DFT results

TiCu2Ir (Pmm2) by DFT-PBEsol -> resistivity ρ at 300 K 26.4 uOhm cm
BaNiCuSi (P63mc) by DFT-r2SCAN -> resistivity ρ at 300 K 18.4 uOhm cm
Ag (Fm-3m), uniaxially strained by +1.6% along [111], zero transverse strain by DFT-r2SCAN -> resistivity ρ at 300 K 1.9 uOhm cm; vs measured: unstrained Ag (fcc, Fm-3m): resistivity 1.6 μΩ cm (293 K)
Nb3Sb (Pm-3n) by DFT-PBEsol -> resistivity ρ at 300 K 57.6 uOhm cm; vs measured: resistivity 70 μΩ cm (single crystal, 295 K, spot-welded leads)